Computed values

With vdW-DF2, we obtain for TaMoCo2 (Cmmm) a lowest q = 0 optical phonon frequency ν_opt (minus sign if imaginary) of 50.49 cm-1.

Calculations on hexagonal close-packed nickel (shear strain of +4.5% between the [1-100] and [11-20] directions) with r2SCAN meta-GGA yield a lowest q = 0 optical phonon frequency ν_opt (minus sign if imaginary) of 101.2 cm-1.

Calculations on ordered CdS0.75Te0.125Se0.125 (Pm) with DFT (PBEsol) yield a lowest q = 0 optical phonon frequency ν_opt (minus sign if imaginary) of 34.79 cm-1.

With DFT (PBEsol), we obtain for Ge3SeTe2 (P3m1) ((0001) biaxial strain, ε = +1.2%) a lowest q = 0 optical phonon frequency ν_opt (minus sign if imaginary) of 51.58 cm-1.

Calculations on Sr2Au2ZnSi5 (Amm2) with MACE-MPA-0 (machine-learned potential) yield a lowest q = 0 optical phonon frequency ν_opt (minus sign if imaginary) of 60.70 cm-1.

Calculations on TaVGa (Imma) (+1% biaxial strain in the (100) plane, other dimensions held) with HSE06 hybrid DFT yield a lowest q = 0 optical phonon frequency ν_opt (minus sign if imaginary) of 105.6 cm-1.

Calculations on MoBr6 (P-31m) (at 4.5 GPa) with rVV10 yield a lowest q = 0 optical phonon frequency ν_opt (minus sign if imaginary) of 65.37 cm-1.

Calculations on LiCaScF6 (P3) with PET-MAD-S 1.6 (machine-learned potential) yield a lowest q = 0 optical phonon frequency ν_opt (minus sign if imaginary) of 142.3 cm-1.

With DFT (PBEsol), we obtain for Ga3Al2N4Sb (R3m) a lowest q = 0 optical phonon frequency ν_opt (minus sign if imaginary) of 32.37 cm-1.

Calculations on magnesium oxide (P42/mnm) with r²SCAN+D3(BJ)-ATM yield a lowest q = 0 optical phonon frequency ν_opt (minus sign if imaginary) of 106.6 cm-1, an average ε∞ of 2.758, a zero-frequency electronic refractive index (directional average) of 1.661 and a birefringence Δn (ne − no) of -0.014. In the lab, MgO (Fm-3m) shows a refractive index of 1.7 (infrared material). In the lab, MgO (rocksalt, Fm-3m) shows an electronic permittivity of 2.95 (single crystal, 295 K, infrared reflectance).

With r2SCAN meta-GGA, we obtain for ScAgS2 (P3m1) a lowest q = 0 optical phonon frequency ν_opt (minus sign if imaginary) of 46.26 cm-1, an average ε∞ of 7.340, a zero-frequency electronic refractive index (directional average) of 2.709 and a birefringence Δn (ne − no) of 0.073.

With r2SCAN meta-GGA, we obtain for SnSi5 (Imm2) a lowest q = 0 optical phonon frequency ν_opt (minus sign if imaginary) of 99.23 cm-1, a mean phonon thermal conductivity κph at a temperature of 300 K of 45.53 W m-1 K-1 and a mean phonon thermal conductivity κph at room temperature, excluding phonon-isotope scattering of 49.63 W m-1 K-1.

Calculations on Cs2KInBr4 (P2/m) (under 1.5 GPa) with DFT (PBEsol) yield a lowest q = 0 optical phonon frequency ν_opt (minus sign if imaginary) of 17.13 cm-1, an average ε∞ of 3.444 and a zero-frequency electronic refractive index (directional average) of 1.856.

With PET-OMat-S (machine-learned potential), we obtain for Mg2InSbO6 (R3) a lowest q = 0 optical phonon frequency ν_opt (minus sign if imaginary) of 156.7 cm-1.

Calculations on NbMo3Al4 (Pm) with DFT (PBEsol) yield a lowest q = 0 optical phonon frequency ν_opt (minus sign if imaginary) of 110.4 cm-1.

With PET-OMAD-S+D3(BJ) (machine-learned potential), we obtain for ZrSn2N4 (R3m) a lowest q = 0 optical phonon frequency ν_opt (minus sign if imaginary) of 95.13 cm-1, a mean phonon thermal conductivity κph at a temperature of 300 K of 21.04 W m-1 K-1, a κ_lat ⊥ c at room temperature of 20.19 W m-1 K-1, a c-axis lattice thermal conductivity at room temperature of 22.75 W m-1 K-1 and a mean phonon thermal conductivity κph at room temperature, excluding phonon-isotope scattering of 21.86 W m-1 K-1.

With rVV10, we obtain for CdGe2Br6 (C2/m) a lowest q = 0 optical phonon frequency ν_opt (minus sign if imaginary) of 35.61 cm-1.

With optPBE-vdW, we obtain for potassium bifluoride (R-3m) a lowest q = 0 optical phonon frequency ν_opt (minus sign if imaginary) of 133.3 cm-1.

Calculations on Lu3YO6 (P3m1) with DFT (PBEsol) yield a lowest q = 0 optical phonon frequency ν_opt (minus sign if imaginary) of 62.03 cm-1.

Calculations on MgCd2BeSSe3 (Pm) with HSE06 hybrid DFT yield a lowest q = 0 optical phonon frequency ν_opt (minus sign if imaginary) of 28.60 cm-1.

With PET-MAD-S 1.6+D3(BJ) (machine-learned potential), we obtain for Cd2SiTe4 (I-42m) a lowest q = 0 optical phonon frequency ν_opt (minus sign if imaginary) of 41.05 cm-1.

Calculations on WZnAl2 (I-4m2) with PET-MAD-S 1.6 (machine-learned potential) yield a lowest q = 0 optical phonon frequency ν_opt (minus sign if imaginary) of 147.8 cm-1.

With r2SCAN meta-GGA, we obtain for Be4CdTe5 (I-4m2) (-0.8% [001] uniaxial strain) a lowest q = 0 optical phonon frequency ν_opt (minus sign if imaginary) of 40.85 cm-1.

Calculations on Ga7P5As2 (R3m) with SevenNet-l3i5+D3(BJ) (machine-learned potential) yield a lowest q = 0 optical phonon frequency ν_opt (minus sign if imaginary) of 35.63 cm-1.

Calculations on NbAl (Fd-3m) (on the lattice of WAl) with DFT (PBEsol) yield a lowest q = 0 optical phonon frequency ν_opt (minus sign if imaginary) of 222.5 cm-1.

With PET-OMAD-S (machine-learned potential), we obtain for TaMo5 (Cmmm) a lowest q = 0 optical phonon frequency ν_opt (minus sign if imaginary) of 155.2 cm-1.

Calculations on HfCuAl (P-6m2) with SevenNet-l3i5 (machine-learned potential) yield a lowest q = 0 optical phonon frequency ν_opt (minus sign if imaginary) of 104.1 cm-1.

With DFT (PBEsol), we obtain for Ag7Sn (Fm-3m) ((111) biaxial strain, ε = +0.5%) a lowest q = 0 optical phonon frequency ν_opt (minus sign if imaginary) of 65.88 cm-1.

Calculations on Ga7As6Sb (R3m) with r2SCAN meta-GGA yield a lowest q = 0 optical phonon frequency ν_opt (minus sign if imaginary) of 33.61 cm-1, a mean phonon thermal conductivity κph at a temperature of 300 K of 25.52 W m-1 K-1, a κ_lat ⊥ c at room temperature of 28.74 W m-1 K-1, a c-axis lattice thermal conductivity at room temperature of 19.08 W m-1 K-1 and a mean phonon thermal conductivity κph at room temperature, excluding phonon-isotope scattering of 26.07 W m-1 K-1.

With r2SCAN meta-GGA, we obtain for Ca2HgNSb (P4/mmm) a lowest q = 0 optical phonon frequency ν_opt (minus sign if imaginary) of 34.87 cm-1.

With PET-OMAD-S+D3(BJ) (machine-learned potential), we obtain for AuPS2 (Cm) (+2.4% uniaxial strain along [001]) a lowest q = 0 optical phonon frequency ν_opt (minus sign if imaginary) of 76.48 cm-1.

Calculations on V2TaSn (Cmcm) ((001) biaxial strain, ε = -0.75%) with r2SCAN meta-GGA yield a lowest q = 0 optical phonon frequency ν_opt (minus sign if imaginary) of 88.23 cm-1.